Simulation summary

Calculations on Ag2HgSnTe3S (Cm, #8) with r2SCAN+rVV10 yield a volume of 30.7 Å³/atom.

With r2SCANh, we obtain for Y7MgNb8O32 (P1, #1) a volume of 12.1 Å³/atom.

With DFT-r2SCAN, we obtain for LaCuOSe (P4/nmm) a volume of 18.1 Å³/atom. In experiments on it, the volume is 18.19 Å³/atom (diffraction).

Calculations on GdCrTeO6 (P-31c, #163) with r2SCAN+U yield a volume of 12.6 Å³/atom.

Calculations on Th2C (R-3m, #166) with DFT-r2SCAN yield a volume of 24.9 Å³/atom.

With DFT-r2SCAN, we obtain for CaCu2S2 (P-3m1, #164) a volume of 17.1 Å³/atom.

Calculations on YIn3N4 (Cm, #8) with r2SCAN+rVV10 yield a volume of 16.1 Å³/atom.

Calculations on Ag8In8Te7Se8Cl (C2) with HSEsol yield a volume of 29.9 Å³/atom.

With r2SCAN+rVV10, we obtain for Ni2MnTe3 (P6_3/mmc, #194) a volume of 20.2 Å³/atom.

With r2SCAN+rVV10, we obtain for Sr2CeO4 (Pbam, #55) a volume of 16.1 Å³/atom.

Calculations on Hf2TaMn3 (Pbcm, #57) with r2SCAN+rVV10 yield a volume of 16.5 Å³/atom.

Calculations on AgCuZnGeTe4 (I-4, #82) with r2SCAN+rVV10 yield a volume of 28.3 Å³/atom.

With DFT-HSE06, we obtain for wurtz-kesterite Ag2ZnSiS4 a volume of 21.2 Å³/atom.

Calculations on Co2Ni5 (C2/c) with r2SCAN+rVV10 yield a volume of 10.5 Å³/atom.

With DFT-r2SCAN, we obtain for Y2Si3O9 (P63/mcm) a volume of 13.3 Å³/atom.

With DFT-HSE06, we obtain for SrCa2O3 (P-3m1, #164) a volume of 14.9 Å³/atom.

With DFT-r2SCAN, we obtain for La3AlC3 (P21/c) a volume of 18.6 Å³/atom.

With r2SCAN+U, we obtain for Ba2YV3O11 (P2_1/c, #14) a volume of 15.1 Å³/atom.

Calculations on Hf2SiAs3 (P-4m2, #115) with r2SCAN+rVV10 yield a volume of 17.9 Å³/atom.

Calculations on Bi5Ga2O12 (C2/m, #12) with r2SCAN+rVV10 yield a volume of 13.3 Å³/atom.

With DFT-r2SCAN, we obtain for Nb2Mo2AlC3 (P3m1) (no spin) a volume of 12.4 Å³/atom.

With HSEsol, we obtain for Ca5Pb2SbBr16 (P1, #1) a volume of 35.7 Å³/atom.

Calculations on Cr3Ir (Pm-3n) (no spin) with DFT-r2SCAN yield a volume of 12.2 Å³/atom. Experimentally, Cr3Ir (Pm-3n) has a volume of 12.71 Å³/atom (diffraction).

Calculations on MgGe(BO3)2 (R-3, #148) with DFT-r2SCAN yield a volume of 8.7 Å³/atom.

With r2SCAN+rVV10, we obtain for KGaTe2 (I-42d) a volume of 35.1 Å³/atom.

Calculations on YTa3C4 (Cmmm, #65) with DFT-r2SCAN yield a volume of 12.0 Å³/atom.

Calculations on Sc5SbTe4 (R-3m, #166) with r2SCAN+rVV10 yield a volume of 25.3 Å³/atom.

With DFT-r2SCAN, we obtain for Sr2AlWO6 (Fm-3m, #225) a volume of 11.6 Å³/atom.

With DFT-r2SCAN, we obtain for SrCrO4 (I4_1/a, #88) a volume of 13.8 Å³/atom. In the lab, SrCrO4 (P21/c) shows a volume of 14.26 Å³/atom (diffraction).

With DFT-HSE06, we obtain for La2Mn6Rh7TiO24 (P1, #1) a volume of 10.5 Å³/atom.

Calculations on Zr9VO20 (P1) with r2SCAN+U yield a volume of 11.6 Å³/atom.

With DFT-r2SCAN, we obtain for Zr4AlC3 (P63/mmc) a volume of 15.3 Å³/atom.